DFT results

Crystal & Space group & Case & Functional & Remark & Result & experiment \\
\hline
MnZrO$_{3}$ & R$\bar{3}$, #148 & -0.8% [1$\bar{1}$00] uniaxial strain & DFT (PBEsol) & - & average Poisson strain 0.309 % & - \\
NiZnVO$_{4}$ & Cmcm, #63 & - & r2SCAN meta-GGA & - & largest single-site spin moment (m$_{max}$) 1.580 μB & - \\
HfZrN & Cmmm, #65 & (100) biaxial strain, ε = -2.4% & DFT (PBE) & - & N(E$_{F}$) 0.458 states/eV per atom; mean biaxial stress (tension positive) -10.72 GPa & - \\
LaPbAlNbO$_{6}$ & F$\bar{4}$3m, #216 & - & DFT (PBE) & - & average volume per atom 12.3 Å3/atom & - \\
SrGa$_{2}$Al$_{2}$ & Imm2, #44 & - & PET-MAD-S 1.6 (machine-learned potential) & - & lowest zone-centre optic mode frequency (negative when imaginary) 55.34 cm⁻¹ & - \\
Cd$_{2}$Bi & Fmmm, #69 & - & DFT (PBEsol) & doubtful: it includes the strain energy of another functional's geometry & relative energy vs. the P6/mmm polymorph -39.10 meV/atom & - \\
LiCH3O3 & Pna21 & -1.5% biaxial strain in the (001) plane & PBE+D3(BJ) & - & out-of-plane strain normal to (001) 1.190 % & - \\
BaSrScTaO$_{6}$ & P4/nmm, #129 & - & DFT (PBE) & doubtful & hole eff. mass (directional harmonic avg.) 1.281 mₑ & - \\
Sc2Fe17C3 & R-3m & - & DFT (PBEsol) & - & net magnetization 1.31 μ_B/atom & - \\
InGa$_{4}$As$_{5}$ & R3m, #160 & - & DFT-LDA & - & mass density 5.508 g/cm3; mean nearest-neighbour (NN) spacing 2.443 Å; lattice parameter a 4.028 Å; c 49.45 Å; ⟨d$_{NN}$⟩ (As site, 4-fold coordination) 2.470 Å & - \\
MnSbO$_{3}$ & R3m, #160 & (0001) biaxial strain, ε = -3% & RPBE & doubtful & average DOS within approximately ±0.2 eV of the Fermi level 0.130 states/eV per atom; degree of spin polarisation around E$_{F}$ 99.92 % & - \\
Pt$_{4}$GePb & P$\bar{6}$m2, #187 & - & r2SCAN meta-GGA & - & mass density 17.34 g/cm3; mean nearest-neighbour (NN) spacing 2.668 Å; lattice parameter a 4.543 Å; c 5.682 Å; ⟨d$_{NN}$⟩ (Pb site, 3-fold coordination) 2.623 Å & - \\
Pt3S2Se4 & C2/m & C2/m order with 50% unlike pairs & r²SCAN+rVV10 & doubtful & average DOS within approximately ±0.2 eV of the Fermi level 0.129 states/eV per atom & - \\
KSrCO3F & P-6m2 & - & DFT (PBE) & - & lattice parameter a 5.327 Å; c 4.766 Å; mass density 2.916 g/cm3; mean nearest-neighbour (NN) spacing 1.850 Å & a = 5.26, c = 4.696 Å \\
HfSSe & P3m1, #156 & - & DFT-LDA & doubtful: it includes the strain energy of another functional's geometry & E$_{f}$ -1.51 eV per atom & - \\
MgCd$_{3}$Se$_{2}$Te$_{2}$ & P3m1, #156 & - & PBE+D3 & - & average electron effective mass 0.09 mₑ & - \\